First-principles data

Within PBEsol, rock-salt strontium monosulfide (Fm-3m, no. 225) is found to have a c44 of 26.20 GPa, a Poisson's ratio (Voigt–Reuss–Hill average) of 0.233, a polycrystalline longitudinal sound velocity of 5.160 km/s, a transverse acoustic velocity vT in polycrystalline form of 3.044 km/s and a Debye temperature from elastic constants of 336.5 K.
Experimentally, TiH2 (I4/mmm) has a bulk modulus of 142 GPa (powder, synchrotron X-ray diffraction to 90 GPa). Within r2SCAN, tetragonal titanium(II) hydride is found to have a bulk modulus of 149 GPa.
Within PBEsol, AuAgS (Cmcm, no. 63) is found to have a transverse acoustic velocity vT in polycrystalline form of 1.186 km/s and a Debye temperature from elastic constants of 146.6 K.
Within PBE, GaAlN2 (P3m1) (+2.4% biaxial strain in the (0001) plane) is found to have a hole effective mass (harmonic mean over directions) of 0.665 m₀.
Within PBEsol, MgGeN2 (R3m) (+1.2% biaxial strain in the (0001) plane) is found to have an out-of-plane strain normal to (0001) of -0.470 %.
Within LDA, NaNCO (R3m) (-1.2% biaxial strain in the (0001) plane) is found to have an E_strain of 0.565 meV atom⁻¹ and a mean in-plane normal stress in the tension-positive convention of -0.598 GPa.
Experiment gives Ag3Sn (Pmmn) a formation enthalpy of -18.8 kJ/mol (extrapolated from measurements at 327 to 427 K, at 298 K, by electromotive force measurements). Within PBEsol, Ag3Sn (Pm-3m) is found to have a formation enthalpy of 0.0 eV atom⁻¹.
ScInAl2N4 (R3m) was studied in PET-OMat-S (machine-learned potential), where its mean atomic volume equals 10 Å³ per atom.
Within PET-OMAD-S (machine-learned potential), ordered Si0.875Ge0.125 (P-43m, no. 215) is found to have a polycrystalline longitudinal sound velocity of 7.404 km/s, a transverse acoustic velocity vT in polycrystalline form of 4.238 km/s and a Debye temperature from elastic constants of 513.8 K.
Within MACE-MPA-0 (machine-learned potential), WTa2N3 (P-62m, no. 189) is found to have a formation enthalpy of -0.8 eV atom⁻¹.
NiTiSi (F-43m, no. 216) (at 5 GPa) was studied in GW (G0W0 from PBE), where its calculated VBM–CBM gap equals 1.2 eV.
In experiments on ScN (Fm-3m) at ambient pressure, the volume is 11.39 Å³/atom (diffraction). rock-salt scandium(III) nitride (Fm-3m, no. 225) (at 4 GPa) was studied in PBE, where its mean atomic volume equals 11 Å³ per atom.